We ran HSE on the Nb4VMn5 (101) surface (P4/mmm) (8.8 Å slab) and found that its theoretical band gap is 0.00 eV. When the TiSiO4 (100) surface (P-42_1m) (6.6 Å slab) is calculated with HSE12, the theoretical band gap is 4.57 eV. We ran SOGGA on a (001) surface slab of TiNiCu2 (film thickness ca. 10 Å, Miller indices {001} in the underlying tetragonal lattice, Co substitution at the outermost Cu positions) and found that its theoretical band gap is 0.00 eV. We ran HISS+SOC on the CaMgLaAg (110) surface (P4mm) (10.6 Å slab) and found that its theoretical band gap is 0.00 eV. When TiAuIn2 (P4/mmm) is calculated with GGA-PBEsol, the theoretical band gap is 0.00 eV. We ran WC on Nb2Pd2Pt (Cmcm) and found that its theoretical band gap is 0.00 eV. When the NaLiTe (010) surface (Pnma) (11.4 Å slab) is calculated with HSE, the theoretical band gap is 2.85 eV. When the HfZrCSi (110) surface (P4/mmm) (12.5 Å slab) is calculated with r2SCAN+SOC, the theoretical band gap is 0.00 eV. When RhCo2Al4 (R-3m) is calculated with GGA-PBEsol, the theoretical band gap is 0.00 eV. When the CaMgSi2P4 (100) surface (I-4) (6.3 Å slab) is calculated with HSE, the theoretical band gap is 0.43 eV. We ran HISS on Tl2Cu2GeTe4 (Fmm2) and found that its theoretical band gap is 0.91 eV. When the Mo2C (10-10) surface (P-31m) (4.5 Å slab) is calculated with GGA-PBEsol, the theoretical band gap is 0.00 eV. In experiments on bulk Mo2C (phase not stated), the band gap is 0 eV (a metal, no gap). When Ge2TeSSe2 (P21) is calculated with LC-ωPBE, the theoretical band gap is 6.14 eV. We ran HISS on the Mg3ZnAl (110) surface (C2/m) (4.2 Å slab) and found that its theoretical band gap is 0.00 eV. We ran r²SCAN on Heusler HfPd2Al (Fm-3m) and found that its theoretical band gap is 0.00 eV. Measurements on it find a band gap of 0 eV (L2_1, a metal, no gap). We ran HSE06+D3 on a two-dimensional crystal of InGaS2Se (Cmc2_1) (number of layers: 1) and found that its theoretical band gap is 3.01 eV. We ran MS-B86bl on the K2NiF4-type K2CoF4 (001) surface (I4/mmm) (6.5 Å slab) and found that its theoretical band gap is 0.00 eV. We ran HSE on V6Mo (C2/m) and found that its theoretical band gap is 0.00 eV. When the wolframite-type MgMoO4 (010) surface (P2/c) (5.7 Å slab) is calculated with HSE, the theoretical band gap is 4.77 eV. In experiments on MgMoO4 (C2/m), the optical gap is 4.97 eV (the energy at which the edge's Urbach tails converge, from 100 to 500 K, by optical absorption, on a single crystal). We ran HISS+SOC on a (110) film of SrLaAgIn (about 8 Å thick, with Al for the outermost In) and found that its theoretical band gap is 0.00 eV. When a two-dimensional crystal of PtS2 (R-3m) (thickness of 2 layers) is calculated with LDA, the theoretical band gap is 1.23 eV. Experiment gives PtS2 (P-3m1) an optical gap of 1.6 eV (nanostructure, 1 layer). We ran r2SCAN+SOC on the TiMo2SiC4 (11-20) surface (P3m1) (8.3 Å slab) (remark: doubtful: the gap is so narrow that the bands may be crossed or inverted) and found that its theoretical band gap is 0.12 eV. We ran r²SCAN on ScAsO3 (R3m) and found that its theoretical band gap is 4.58 eV. We ran GGA-PBEsol on the (110) surface of ScCuSe2 (C2/m) (11.1 Å film) and found that its theoretical band gap is 0.88 eV.